DFT results

When kesterite CZTSe (I-4, #82) (-1.5% uniaxial deformation along [001]) is calculated with PBE, the volume per atom is 23.9 Å3/atom. When unstrained Cu2ZnSnSe4 (I-42m) is measured, the volume is 22.93 Å³/atom (diffraction). We ran PBE on monoclinic Ni<sub>2</sub>AgCu<sub>3</sub> (Pm, #6) and found that its volume per atom is 12.7 Å3/atom. We ran MACE-MPA-0 (machine-learned potential) on rhombohedral TiSnN<sub>2</sub> (R-3m, #166) (at a pressure of 7.5 GPa) and found that its volume per atom is 12.3 Å3/atom. When Mg3ZnS4 (P-6m2) is calculated with MACE-MPA-0 (machine-learned potential), the volume per atom is 21.1 Å3/atom. When monoclinic TaCr<sub>5</sub>N<sub>6</sub> (Cm, #8) (FM ordering) is calculated with PBE, the volume per atom is 8.6 Å3/atom. We ran PBE on tetragonal K<sub>2</sub>CdSiSe<sub>4</sub> (I-4, #82) (+1.5% uniaxial deformation along [110]) and found that its volume per atom is 31.1 Å3/atom. When tetragonal LuTiSi (P4/nmm, #129) is calculated with PBE, the volume per atom is 19.5 Å3/atom. When trigonal TaNbC (P3m1, #156) (biaxially strained by +1.5% in the (0001) plane) is calculated with PET-MAD-S 1.6 (machine-learned potential), the volume per atom is 14.2 Å3/atom. When B2NP (P3m1) is calculated with AM05, the volume per atom is 8.7 Å3/atom. We ran PET-MAD-S 1.6 (machine-learned potential) on tetragonal TiVAl<sub>2</sub> (P4/mmm, #123) and found that its volume per atom is 15.2 Å3/atom. We ran LDA on WSTe (R3m) and found that its volume per atom is 20.4 Å3/atom. We ran EAM (force field) on CuFeCoAu (Pmm2) (-0.8% biaxial strain in the (001) plane) and found that its volume per atom is 12.7 Å3/atom. When γ-germanium nitride (Fd-3m, #227) is calculated with LDA, the volume per atom is 9.6 Å3/atom. When tetragonal Cd<sub>4</sub>Sb<sub>2</sub>O (I4/mmm, #139) is calculated with PBEsol, the volume per atom is 22.3 Å3/atom. When La2Ru3Pt3B4 (P6/mmm) (-2% biaxial strain in the (10-10) plane) is calculated with PET-OMat-S (machine-learned potential), the volume per atom is 13.9 Å3/atom. We ran MACE-MPA-0 (machine-learned potential) on Sn2ZrTiO6 (R3m) and found that its volume per atom is 14.4 Å3/atom. When Cu2PtWO6 (R-3) is calculated with PET-OMat-S (machine-learned potential), the volume per atom is 11.0 Å3/atom. We ran PBE on monoclinic MgBi<sub>2</sub>SnO<sub>6</sub> (Cm, #8) and found that its volume per atom is 14.5 Å3/atom. We ran PET-MAD-S 1.6 (machine-learned potential) on rhombohedral Ti<sub>4</sub>TaC<sub>2</sub>N<sub>3</sub> (R3m, #160) and found that its volume per atom is 10.0 Å3/atom. When trigonal ordered ZnS<sub>0.5</sub>Se<sub>0.5</sub> (P3m1, #156) (biaxially strained by -1.5% in the (0001) plane) is calculated with MACE-MPA-0 (machine-learned potential), the volume per atom is 21.5 Å3/atom. We ran LDA on monoclinic LaYSc<sub>2</sub>O<sub>6</sub> (Cm, #8) (biaxially strained by +1% in the (001) plane) and found that its volume per atom is 12.8 Å3/atom. We ran r²SCAN+D3(BJ) on hexagonal TaWAs<sub>2</sub>Cl<sub>2</sub> (P-6m2, #187) (at a pressure of 4 GPa) and found that its volume per atom is 17.8 Å3/atom. We ran PBEsol on Cs2Ge2Br3I3 (Cm) (-3.6% biaxial strain in the (001) plane) and found that its volume per atom is 35.3 Å3/atom. When orthorhombic Ga<sub>2</sub>AlSb<sub>3</sub> (C222<sub>1</sub>, #20) is calculated with PBEsol, the volume per atom is 28.8 Å3/atom. We ran PBEsol on trigonal ordered CdS<sub>0.5</sub>Se<sub>0.5</sub> (P3m1, #156) (P3m1 configuration, 50% heteroatomic pairs) and found that its volume per atom is 26.5 Å3/atom. We ran PET-MAD-S 1.6 (machine-learned potential) on hexagonal nickel selenide (biaxially strained by -1% in the (11-20) plane) and found that its volume per atom is 15.0 Å3/atom. In the lab, unstrained NiSe (P63/mmc) shows a volume of 15.51 Å³/atom (diffraction). When cubic Mn<sub>3</sub>Ga (Fm-3m, #225) (+1.5% uniaxial deformation along [110]) is calculated with MACE-MPA-0 (machine-learned potential), the volume per atom is 12.5 Å3/atom. When rhombohedral ordered ZnSn<sub>0.5</sub>Ge<sub>0.5</sub>O<sub>3</sub> (R3, #146) (biaxially strained by -2.4% in the (0001) plane) is calculated with LDA, the volume per atom is 10.0 Å3/atom. When trigonal SnPbGe<sub>2</sub> (P3m1, #156) is calculated with PBE, the volume per atom is 31.7 Å3/atom. We ran PET-OMat-S (machine-learned potential) on monoclinic Cu<sub>4</sub>Al<sub>3</sub> (C2/m, #12) (biaxially strained by -2% in the (001) plane) and found that its volume per atom is 13.0 Å3/atom. When monoclinic NaY<sub>2</sub>ScS<sub>4</sub> (C2/m, #12) (+1.5% uniaxial deformation along [010]) is calculated with PET-MAD-S 1.6 (machine-learned potential), the volume per atom is 20.6 Å3/atom. We ran r²SCAN on tetragonal thorium digermanide (I4<sub>1</sub>/amd, #141) and found that its volume per atom is 22.9 Å3/atom.